MACE-MPA-0 (machine-learned potential) gives Zr$_{4}$Ta$_{2}$SiC$_{4}$ (space group C2/m) a volume per atom of 14.5 Å^3/atom. As measured, Rb2AgVSe4 (Fddd) has a volume of 30.71 Å³/atom (diffraction). SevenNet-0 (machine-learned potential) predicts that Rb$_{2}$AgVSe$_{4}$ (space group Fddd) has a volume per atom of 32.8 Å^3/atom. MACE-MPA-0 (machine-learned potential) gives CaRhPtGa$_{2}$ (space group P4/nmm) a volume per atom of 18.9 Å^3/atom. r2SCAN meta-GGA gives Ca$_{4}$IrRh$_{2}$PtSi$_{4}$ (space group Pm) a volume per atom of 19.8 Å^3/atom. DFT (PBEsol) gives Sc4NiCu2Ga (space group R-3m) a volume per atom of 16.6 Å^3/atom. HSE06 hybrid DFT predicts that Tl$_{2}$LaInO$_{4}$ (space group P2/m) has a volume per atom of 17.4 Å^3/atom. DFT (PBEsol) predicts that MgCd4S3Se2 (space group Cm) has a volume per atom of 25.5 Å^3/atom. DFT (PBEsol) gives HfTi$_{3}$V$_{6}$Mo$_{4}$ (space group Cm) a volume per atom of 14.7 Å^3/atom. Experimentally, TmAs (Fm-3m) has a volume of 23.28 Å³/atom (diffraction). DFT (PBEsol) predicts that NaCl-type thulium arsenide has a volume per atom of 23.2 Å^3/atom. DFT (PBEsol) gives GeSi$_{4}$ (space group I4$_{1}$/amd) a volume per atom of 20.5 Å^3/atom. r2SCAN meta-GGA gives Zn$_{2}$Cd$_{4}$S$_{5}$Se (space group P1) a volume per atom of 23.8 Å^3/atom. DFT (PBEsol) gives Fe$_{4}$Co$_{8}$SiGe$_{3}$ (space group Pm-3m) a volume per atom of 11.1 Å^3/atom.